Calculated properties

Fe6IrSi (R-3m) / r2SCAN / elastic constant C44 52.33 GPa / largest spin moment on one atom 2.934 μB / Poisson's ratio (Hill average) 0.338 / longitudinal speed of sound in a polycrystal 5.290 km/s / transverse speed of sound in a polycrystal 2.618 km/s / elastic Debye temperature 381.1 K
C4H10F4GeS2 (P21/c) / r2SCAN+D3(BJ) (remark: doubtful) / mean electron effective mass 3.53 m_e
Ta4InSnC2 (P-6m2) / PET-OMAD-S (machine-learned potential) / formation energy -0.5 eV/atom
Ag2MnSeO6 (R3), at the lattice parameters of Ag2MnTeO6 / PBEsol / largest spin moment on one atom 2.664 μB
ZrHg2Sb (I-4m2) / PBEsol / elastic constant C13 70.00 GPa / elastic constant C33 147.3 GPa / elastic constant C44 29.82 GPa / Poisson's ratio (Hill average) 0.340 / longitudinal speed of sound in a polycrystal 3.507 km/s / transverse speed of sound in a polycrystal 1.728 km/s
GaSnBi (I4mm), -1% isotropic strain within the (100) plane / SCAN / theoretical band gap 0.0 eV
NbCoGe (Pnma), +1.5% uniaxial strain along [001] / r2SCAN / volume 14 Å³/atom
Nb5Ir (Cmmm) / MACE-MPA-0 (machine-learned potential) / bulk modulus 224 GPa
Sc4Pd3 (R-3m) / LDA / theoretical band gap 0.0 eV
Pd2PtB2 (C2) / PET-OMat-S (machine-learned potential) / volume 12 Å³/atom
InGa2Al3N6 (P3m1) / r2SCAN / shear modulus (Hill average) 105.8 GPa / Young's modulus (Hill average) 268.0 GPa / elastic constant C11 343.8 GPa / elastic constant C12 124.4 GPa / elastic constant C13 99.40 GPa
SrNiBr6 (R-3) / PET-OMAD-S (machine-learned potential) / elastic constant C11 38.65 GPa / elastic constant C12 26.94 GPa / elastic constant C13 24.01 GPa / elastic constant C33 46.08 GPa / elastic constant C44 10.23 GPa
Ta3MoCo3Al (P-6m2) / PET-OMat-S (machine-learned potential) / volume 15 Å³/atom
FePd4Ni4 (C2/m) / SevenNet-l3i5 (machine-learned potential) / volume 13 Å³/atom
zirconium molybdate (P-3m1), at a pressure of 1.5 GPa / r2SCAN+rVV10 / hole mass (harmonic mean over directions) 2.332 m_e
anticotunnite lithium oxide, at a pressure of 4 GPa / HSE06 / volume 7 Å³/atom; vs experiment: Li2O (Fm-3m) at ambient pressure: volume 8.23 Å³/atom (diffraction)